First-principles data

crystal & space group & system & method & result & measured \\
\hline
AuBe5-type ZrNi5 & - & (100) surface plane & DFT (r2SCAN) & γ_surf 2.37 J m⁻² & - \\
InGa2AlO6 & C2/c & interstitial Cu & r2SCAN, against HSE06's band edges & energy separation between the deepest defect level and the nearest band edge 1.40 eV & - \\
SrBiO3 & P21/c & - & r2SCANh & calculated direct gap E_g^dir 2.16 eV; crystallographic density D_x 7.46 g/cc; decomposition energy (negative if stable) 4 meV atom⁻¹ & - \\
CsCu4S3 & P4/mmm, tetragonal & (001) surface plane & DFT (r2SCAN) & WF 1.18 eV & - \\
B1 YBi & - & (100) surface plane & DFT (r2SCAN) & WF 3.95 eV & - \\
ReOs & P-6m2, hexagonal & compare: elements & DFT (LDA) & volume V calculated within the local density approximation (LDA) 13.99 Å³/atom; E_f (LDA) -0.086 eV/atom & - \\
NiSi3P4 & I-42m & - & r2SCAN+rVV10 & V/N 17.2 Å³/atom & volume 17.22 Å³/atom (diffraction) \\
FeNbSe3 & P21/m, monoclinic & - & r2SCAN+rVV10 & ΔE_f -0.73 eV/atom & - \\
Ca2LaIr & Pnma & (010) surface & r2SCAN+rVV10 & WF 2.72 eV & - \\
DyCu4Ga8 & I4/mmm & - & DFT (r2SCAN) & ΔE_f -0.22 eV/atom & - \\
Cu16InAl15Se24S8 & P1, triclinic & gap: own, wavelength: 589, thickness: 500 & r2SCAN with independent particles and B3LYP's gap, where absorption reaches 1 per μm & photon energy at α = 1 × 10⁴ cm⁻¹ 2.61 eV & - \\
C40 NbSi2 & P6222 & dilute Ga solute & DFT (r2SCAN) & solution energy of Ga 0.06 eV; Ga solution enthalpy at saturation 0.20 eV; lattice volume change per dissolved gallium atom 2.8 Å³ & - \\
NaNdPt4 & F-43m, cubic & - & r2SCAN+rVV10 & ΔE_f -0.88 eV/atom & - \\
BiS2 & C2/m & - & r2SCAN+rVV10 & V/N 24.0 Å³/atom & - \\
Y2Zn3 & Immm, orthorhombic & (125) surface plane & DFT (r2SCAN) & γ_surf 1.21 J m⁻² & - \\
M-GdTaO4 & - & - & DFT (r2SCAN) & degree of elongation of the equilibrium particle shape 1.12; flatness of the Wulff construction 1.44; fraction of the Wulff shape covered by the predominant {hkl} family 29 %; Wulff-shape surface energy Σγ_hkl A_hkl/ΣA_hkl 1.09 J m⁻²; 5 nm particle formation energy -3.394 eV/atom; sphericity Ψ of the equilibrium particle shape 0.91 & - \\